Simulation summary

Formula	Symmetry	Method	Computed E_g [eV]	measured
Al4 Cd1 Mn1 Se8	No. 81	HSE06	3.18	-
arsenopyrite-type RuAsS	-	HSE06+D3	1.63	optical gap 1.2 eV (arsenopyrite type, 298 K, approximate, diffuse reflectance)
Ba1 Cu1 Te3 Y1	No. 63	HSE06	1.18	-
N2 Zn1 Zr1	No. 33	HSE06	3.74	-
Mg1 O6 Ti2 Zn1	No. 146	HSE06	4.98	-
X2-LSO	-	HSE06	6.25	optical gap 6.6 eV (8 K)
In1 O9 Ta3	No. 11	r2SCAN+rVV10	3.50	-
double perovskite barium indium tantalate	-	r2SCAN0	7.10	-
Cu2 S2 Se1 Sn1	No. 9	r2SCANh	0.52	-
O6 Sn3 W1	No. 146	DD-RSH-CAM with spin-orbit coupling	2.75	-
columbite cadmium metaniobate	-	DD-r2SCANH with spin-orbit coupling	5.86	-
BiGa2S4	P4/nnc	HSE06	3.30	-